{"formula": "TiO2", "sg": "P42/nmc", "expt.": "TiO2 (P42/mnm): volume = 10.39 Å³/atom (diffraction)", "xc": "vdW-DF-cx", "mean atomic volume [Å^3/atom]": 9.8}
{"formula": "ZrGe2O6", "sg": "C222, orthorhombic", "xc": "r2SCAN", "calculated VBM–CBM gap [eV]": 4.78}